Experimentally, MoTe2 (P63/mmc) has a band gap of 1.0 eV (2H, indirect, bulk).
Task: estimate the PBE0 result for alpha-molybdenum ditelluride.
Answer: calculated widest gap in the density of states around EF 1.915 eV and calculated energy gap between occupied and unoccupied states 1.915 eV

When Rh2S3 (Pbcn) is measured, the band gap is 0.8 eV (300 K, thermal activation).
Q: What does GGA-PBE give for rhodium(III) sulfide (R-3c)?
A: The calculated widest gap in the density of states around EF is 0.449 eV and the calculated energy gap between occupied and unoccupied states is 0.449 eV.